As measured, GaN (P63mc) has a volume of 11.52 Å³/atom (diffraction). DFT-LDA gives hexagonal GaN a volume of 11.5 Å³/atom.

r2SCAN meta-GGA predicts that Hf2NbZn [P4/mmm] has a volume of 18.9 Å³/atom.

rVV10 gives TlCl2Br [Cm] a volume of 30.1 Å³/atom.

vdW-DF2 predicts that calcium lead bromide (Ca2PbBr6) [C2/m] has a volume of 36.8 Å³/atom.

HSE06 hybrid DFT gives Mo2Ag2Cu [I4mm] a volume of 15.2 Å³/atom.

rVV10 predicts that Bi4As2Se3 [P-3m1] (-2% uniaxial strain along [1-100]) has a volume of 29.0 Å³/atom.

MACE-MPA-0 (machine-learned potential) gives Mg2Zn3O5 [Cm] a volume of 12.3 Å³/atom.

r2SCAN meta-GGA predicts that lithium bismuth telluride (Li3BiTe4) [Cmmm] has a volume of 26.7 Å³/atom.

Experimentally, unstrained SrTiO3 (Pm-3m) has a volume of 11.91 Å³/atom (diffraction). GGA-PBEsol gives strontium titanium oxide (SrTiO3) [P2_1/m] (+1.5% uniaxial deformation along [001]) a volume of 16.2 Å³/atom.

Measurements on TiO2 (P21/c) find a volume of 8.68 Å³/atom (diffraction). MACE-MPA-0 (machine-learned potential) gives baddeleyite-type TiO2 [P21/c] a volume of 10.0 Å³/atom.

r2SCAN meta-GGA predicts that SnAs [P63/mmc] has a volume of 24.2 Å³/atom.

In the lab, LiPtAl2 (Fm-3m) shows a volume of 13.44 Å³/atom (diffraction). HSE06 hybrid DFT gives LiPtAl2 intermetallic [Fm-3m] a volume of 13.8 Å³/atom.

r2SCAN meta-GGA predicts that nickel palladium zinc arsenide (NiPdZn2As2) [P-4m2] (-1.5% uniaxial deformation along [100]) has a volume of 16.0 Å³/atom.

Tersoff (force field) predicts that zinc-blende SiGe (+0.75% uniaxial deformation along [110]) has a volume of 21.4 Å³/atom.

rev-vdW-DF2 predicts that magnesium tin telluride (Mg2SnTe3) [P-3m1] has a volume of 29.5 Å³/atom.

GGA-PBEsol predicts that gallium aluminum nitride (GaAlN2) [R-3m] has a volume of 8.8 Å³/atom.

As measured, unstrained ZnS (4-layer polytype, P63mc) has a volume of 19.81 Å³/atom (diffraction). GGA-PBEsol predicts that zinc sulfide (ZnS) [P3m1] ((10-10) in-plane biaxial strain of -1%) has a volume of 19.0 Å³/atom.

Experimentally, KBiSe2 (R-3m) at ambient pressure has a volume of 30.22 Å³/atom (298 K, diffraction). GGA-PBEsol predicts that potassium bismuth selenide (KBiSe2) [R3m] (pressure: 3 GPa) has a volume of 27.9 Å³/atom.

r2SCAN meta-GGA predicts that barium strontium calcium sulfide (Ba2SrCaS4) [P2/m] (+2.25% uniaxial deformation along [100]) has a volume of 29.4 Å³/atom.

r2SCAN meta-GGA predicts that In6As5Sb [P3m1] has a volume of 29.6 Å³/atom.

r2SCAN+D3(BJ)-ATM gives Ba3Sc2Cu2O5S2 [I4/mmm] (-2.25% uniaxial deformation along [001]) a volume of 16.3 Å³/atom.

DFT-LDA gives La3YO [Pm-3m] (at 0.5 GPa) a volume of 25.3 Å³/atom.

HSE06 hybrid DFT predicts that RhCuGa2 intermetallic [I-4m2] has a volume of 13.6 Å³/atom.

GGA-PBEsol gives TiNiPt5 intermetallic [P4/mmm] a volume of 15.1 Å³/atom.

PET-OMat-S (machine-learned potential) predicts that ScAgAl intermetallic [Amm2] has a volume of 19.0 Å³/atom.

r2SCAN meta-GGA predicts that Cs4Cu2AuAg intermetallic [Pmm2] has a volume of 40.5 Å³/atom.

Experimentally, Na3AlP2 (Ibam) has a volume of 22.63 Å³/atom (diffraction). r2SCAN+SOC predicts that sodium aluminum phosphide (Na3AlP2) [Ibam] has a volume of 22.3 Å³/atom.

As measured, MgLiVO4 (Cmcm) at ambient pressure has a volume of 10.80 Å³/atom (293 K, diffraction). LDA+U predicts that MgLiVO4 [Cmcm] (at 2.5 GPa) has a volume of 10.2 Å³/atom.

HSE06 hybrid DFT gives hafnium tantalum nitride (Hf3TaN3) [R3m] a volume of 12.9 Å³/atom.

HSE06 hybrid DFT predicts that cesium sodium zinc fluoride (Cs2NaZnF6) [Fm-3m] has a volume of 17.1 Å³/atom.

In the lab, unstrained WS2 (P63/mmc) shows a volume of 17.68 Å³/atom (diffraction). optB86b-vdW gives tungstenite (WS2) [P6_3/mmc] (-1% uniaxial deformation along [1-100]) a volume of 17.9 Å³/atom.

PET-OMAD-S (machine-learned potential) gives BeZn2S3 [Imm2] a volume of 17.4 Å³/atom.